First-principles data

At the HISS level, NiPSe [Pmn21] shows a calculated band gap of 0.00 eV.
According to LDA, rock-salt scandium antimonide [Fm-3m] has a calculated band gap of 0.00 eV.
At the PBEsol level, Ti2TaMoSi4 [Pmm2] shows a calculated band gap of 0.00 eV.
Experimentally, PtSe2 (1T, P-3m1) has a band gap of 0.62 eV (film, bilayer, scanning tunneling spectroscopy). At the rVV10 level, PtSe2 [C2/m] shows a calculated band gap of 0.00 eV.
At the r²SCAN+SOC level, Hf2GaC [R-3m] (-1.5% uniaxial strain along [11-20]) shows a calculated band gap of 0.00 eV.
In the lab, TaSb2 (C2/m) shows a band gap of 0 eV (a metal, no gap). At the HSE06 level, TaSb2 [I4/mmm] shows a calculated band gap of 0.00 eV.
According to DD-RSH-CAM, Ca4H6BrCl [C2/m] has a calculated band gap of 3.44 eV.
According to HSE06, Ta2WMoP4 [P3m1] has a calculated band gap of 0.00 eV.